First-principles data

Within r²SCAN, the (100) face of Ho2MgTe4 in Fd-3m, no. 227 (remark: 4f levels left out) is found to have a semilocal ionisation energy of 5.74 eV and a semilocal electron affinity of 4.71 eV.
YSe2 in P4/nmm, no. 129 was studied in r²SCAN, where its density equals 5.95 g/cm³, its energy above competing phases equals 43 meV/atom, its cohesive energy equals 4.85 eV/atom and its states at Fermi level equals 0.13 per eV per atom.
Within r2SCAN+rVV10, CaGa2Sb2 in R-3m is found to have a density of 5.11 g/cm³, an energy above competing phases of 13 meV/atom, a cohesive energy of 3.32 eV/atom and a states at Fermi level of 0.04 per eV per atom.
Within HSE06, BeZnGeSiAs4 in I-4, no. 82 is found to have a volume of 20.7 Å³ per atom.
The (110) surface of Th3Pd3Sb4 in I-43d (another cut) was studied in r²SCAN (remark: may be polar), where its surface energy equals 1.37 J/m².
Within r²SCAN, Ni3RhTe2 in P4mm, no. 99 is found to have a magnetic moment of 0.00 μB per atom.
NaMo2(PO4)3 in R-3c was studied in r2SCAN+rVV10, where its formation energy equals -2.30 eV per atom.
Within r²SCAN, Zn7Al22O40 in C2, no. 5 is found to have a shear modulus of 109 GPa and a Young's modulus of 277 GPa.
As measured, YB4 (P4/mbm) has a volume of 10.16 Å³/atom (diffraction). Within r²SCAN, YB4 in P4/mbm, no. 127 is found to have a volume of 10.1 Å³ per atom.
Within r²SCAN, KTcO3 in Pm-3m, no. 221 is found to have a shear modulus of 124 GPa and a Young's modulus of 308 GPa.
Within r²SCAN, RbF·H2O in Pmma is found to have a density of 2.79 g/cm³, an energy above competing phases of 14 meV/atom and a cohesive energy of 3.61 eV/atom.
Within r²SCAN, L11 PtAg in R-3m is found to have a volume of 16.0 Å³ per atom.
Within r2SCAN+rVV10, Ag3Al2V3O12 in Ia-3d, no. 230 is found to have a formation energy of -2.22 eV per atom.
kappa-Co3AlC in Pm-3m was studied in r²SCAN, where its density equals 6.97 g/cm³, its energy above competing phases equals 112 meV/atom, its cohesive energy equals 5.18 eV/atom and its states at Fermi level equals 0.35 per eV per atom.
Ta3B2C2 in P6_3/mmc, no. 194 (rich: C) was studied in r²SCAN, where its surface energy of the lowest termination of the easiest face at the C-rich limit equals 2.14 J/m² and its work function of the lowest termination of the easiest face at the C-rich limit equals 3.94 eV.
Experiment gives Ba2BiInS5 (Cmc21) a density of 5.118 g/cm³ (single crystal, 293 K, X-ray density, single-crystal X-ray diffraction). Within r2SCAN+rVV10, Ba2BiInS5 in Pnma, no. 62 is found to have a density of 5.00 g/cm³, an energy above competing phases of 50 meV/atom and a cohesive energy of 4.25 eV/atom.